DFT results

NbReSe$_{2}$Te$_{2}$ (P3m1) / vdW-DF / electronic DOS in a window of about ±0.2 eV centered on the Fermi energy: 0.936 states/eV per atom / maximum site-projected spin moment: 0.025 Bohr magnetons
Nb$_{4}$Rh$_{4}$Sn$_{3}$Sb (P-43m) / optB88-vdW / electronic DOS in a window of about ±0.4 eV centered on the Fermi energy: 0.909 states/eV per atom
Ca$_{3}$Zn$_{2}$Ga (P4/mmm) / MS-B86bl / cell volume per atom: 25.4 Å^3/atom
BeMn$_{3}$Se$_{4}$ (Cm) / HSEsol / maximum site-projected spin moment: 4.444 Bohr magnetons
HgB$_{2}$C$_{8}$N$_{8}$ (P-3m1), +3% biaxial strain in the (0001) plane / PET-MAD-S 1.6+D3(BJ) (machine-learned potential) (remark: without LO-TO splitting) / highest-frequency Γ mode without LO–TO splitting: 2201 cm⁻¹
Ga$_{2}$SeTe$_{2}$ (Cc), -1.5% biaxial strain in the (010) plane, other dimensions held / evGW0@r²SCAN / theoretical E$_{g}$: 2.18 eV; vs measured: unstrained Ga2SeTe2 (defect zincblende with ordered vacancy planes, F-43m): band gap = 1.22 eV (optical transmission and reflectance)
dicobalt silicide (P6$_{3}$/mmc) / DFT-PBEsol / minimum optical phonon frequency ω$_{min}$ at the Γ point (imaginary modes negative): 67.99 cm⁻¹
MgPt2 (P-62m) / DFT (r2SCAN) / ρλ along the c-axis: 14.07 10⁻¹⁶ Ω m²
PtPdAgGa (P4mm) / PBEsol+DMFT / theoretical E$_{g}$: 0.00 eV
Ac$_{2}$S$_{2}$Te (P-3m1) / MACE-MPA-0+D3(BJ) (machine-learned potential) / cell volume per atom: 31.4 Å^3/atom
HfNiCuSi$_{2}$ (I-4m2) / DFT (r2SCAN) / density: 8.692 g/cc / average nearest-neighbor distance: 2.400 Å / unit-cell edge length a: 3.708 Å / lattice parameter c: 9.916 Å / average distance from the Hf site to its 16 nearest neighbors: 2.978 Å
Rb$_{2}$CsKAg$_{4}$S$_{4}$ (C2/m), +2% biaxial strain in the (100) plane / evGW0@r²SCAN / theoretical smallest direct gap: 1.305 eV
SrPdAg (P-6m2) / DFT-PBEsol / ρλ figure of merit for basal-plane transport: 13.39 10⁻¹⁶ Ω m² / ρλ along the c-axis: 31.94 10⁻¹⁶ Ω m²
TaWRe$_{2}$P$_{4}$ (Fmm2) / DFT-PBEsol / bulk elastic modulus: 250 GPa
Ag2ScInS4 (I-4) / hybrid DFT (HSE06) / theoretical smallest direct gap: 2.688 eV
LuZrN$_{2}$ (R-3m) / MACE-MPA-0 (machine-learned potential) (remark: without LO-TO splitting) / highest-frequency Γ mode without LO–TO splitting: 554 cm⁻¹
SrAgZnGa$_{2}$ (I-4m2) / vdW-DF-cx / electronic DOS in a window of about ±0.2 eV centered on the Fermi energy: 0.440 states/eV per atom
LaPdMnGe$_{2}$ (I-4m2), at 20 GPa / hybrid DFT (HSE06) (remark: doubtful) / minimum optical phonon frequency ω$_{min}$ at the Γ point (imaginary modes negative): 105.2 cm⁻¹
TiSnPtS6 (P3m1) / r²SCAN+D3(BJ) / minimum optical phonon frequency ω$_{min}$ at the Γ point (imaginary modes negative): 23.37 cm⁻¹
iron platinum (P4/nmm) / PBEsol+SOC / total magnetic moment per atom: 1.50 Bohr magnetons per atom; vs measured: FePt (L1_0, P4/mmm): saturation moment per atom = 1.7 μB (approximate value, magnetometry)
Ba6HfO8 (Fm-3m) / PET-MAD-S 1.6+D3(BJ) (machine-learned potential) / cell volume per atom: 20.5 Å^3/atom
MgBe2ZnS4 (P-42m), +2% biaxial strain in the (001) plane / SevenNet-0 (machine-learned potential) / minimum optical phonon frequency ω$_{min}$ at the Γ point (imaginary modes negative): 109.2 cm⁻¹
ordered Ta$_{0.5}$Nb$_{1.5}$Ni (Amm2), -0.8% biaxial strain in the (100) plane / DFT-PBEsol / electronic DOS in a window of about ±0.2 eV centered on the Fermi energy: 0.815 states/eV per atom / E$_{strained}$ − E$_{unstrained}$: 0.961 meV/atom / avg. in-plane stress (+ = tension): -1.237 GPa
MgTi$_{5}$Al$_{2}$ (Cmmm) / EAM (force field) / Hill-averaged shear modulus G$_{H}$: 19.59 GPa / VRH-averaged elastic modulus E: 54.25 GPa / Γ-point frequency of the computational cell's topmost phonon branch: 335.6 cm⁻¹ / excess enthalpy over a mechanical mixture of I4/mmm Ti$_{3}$Al and I4/mmm Mg$_{3}$Al: 41.19 meV/atom / Poisson's ratio ν$_{H}$ in the Hill approximation: 0.385 / isotropic aggregate V$_{P}$: 5.419 km/s